DFT results

formula, space group, experimental value, theory, result
cubic Fe3Co3Ge2, "Pn-3m, No. 224", -, r2SCAN, largest atomic moment 2.96 μB; magnetisation 1.41 T; size of the spin polarisation at Fermi level 27 %; lead of parallel spins over the best other order 116 meV per magnetic atom
tetragonal YbBrF, "P4/nmm, No. 129", -, r2SCAN, formation energy -3.2 eV per atom
monoclinic SrSiN2, "P2_1/c, No. 14", "band gap = 4.2 eV (powder, diffuse reflectance)", r2SCAN, calculated band gap 3.4 eV
CoPtO3, R3c, -, r2SCAN+U, magnetic moment 0.0 μB per atom
Sr5CaSn3, P3m1, -, HSE06, calculated least direct gap 0.91 eV
orthorhombic LiFeO2, "Pmc2_1, No. 26", "LiFeO2 (tetragonal, I41/amd): ordered moment = 4.5 μB (for Fe, 77 K)", r2SCAN+U, largest atomic moment 3.72 μB; magnetisation 0.00 T; lead of parallel spins over the best other order -251 meV per magnetic atom
cubic SrPbKr2F6, "Fm-3m, No. 225", -, r2SCAN, formation energy -2.3 eV per atom
tetragonal Mg8Ti3SiO16, "P-4m2, No. 115", -, DD-r2SCANH, calculated band gap 7.7 eV
rhombohedral MnBO3, "R-3, No. 148", -, r2SCAN+U, largest atomic moment 4.21 μB; magnetisation 1.02 T; lead of parallel spins over the best other order 17.6 meV per magnetic atom
tetragonal Pt4Se3S, "P-42m, No. 111", -, r2SCAN+rVV10, magnetic moment 0.0 μB per atom
Sr2MnRhO6, P21/c, -, r2SCAN, formation energy -2.2 eV per atom
WReB4, Pmm2, -, r2SCAN, formation energy -0.4 eV per atom
LiF, Fm-3m, "density = 2.64 g/cm³ (cubic, 298 K), cohesive energy = 849 kJ/mol (enthalpy of atomization)", r2SCAN, density 2.71 g/cm³; cohesive energy 4.40 eV/atom
KCr2F6, Fdd2, -, r2SCAN+U, density 2.99 g/cm³; energy above competing phases 34 meV/atom
orthorhombic MgNiPt2O6, "Cmmm, No. 65", -, r2SCAN+U, formation energy -1.3 eV per atom
trigonal CuCoF6, "P312, No. 149", -, HSE06, calculated band gap 3.2 eV
orthorhombic RuBi2, "Pnnm, No. 58", -, r2SCAN+rVV10, magnetic moment 0.0 μB per atom
monoclinic BiIn2GaS6, "P2_1/m, No. 11", -, r2SCAN+rVV10, magnetic moment 0.0 μB per atom
orthorhombic LiMn3O3F, "Amm2, No. 38", -, r2SCAN+U, largest atomic moment 3.97 μB; magnetisation 0.00 T; lead of parallel spins over the best other order -158.7 meV per magnetic atom
Na2CrReO6, C2/m, -, r2SCAN+U, magnetic moment 0.0 μB per atom
orthorhombic V4SeS3, "Cmcm, No. 63", -, r2SCAN, largest atomic moment 2.25 μB; magnetisation 0.00 T
Al3VO6, R32, -, PBE, density 4.14 g/cm³; energy above competing phases 50 meV/atom; cohesive energy 6.19 eV/atom; states at Fermi level 0.42 per eV per atom
monoclinic Tl2Hg3Te4, "C2/c, No. 15", optical gap = 0.9 eV (at an unstated temperature), HSE06, calculated least direct gap 1.31 eV
cubic NiHg, "Pm-3m, No. 221", -, r2SCAN, bulk modulus 142 GPa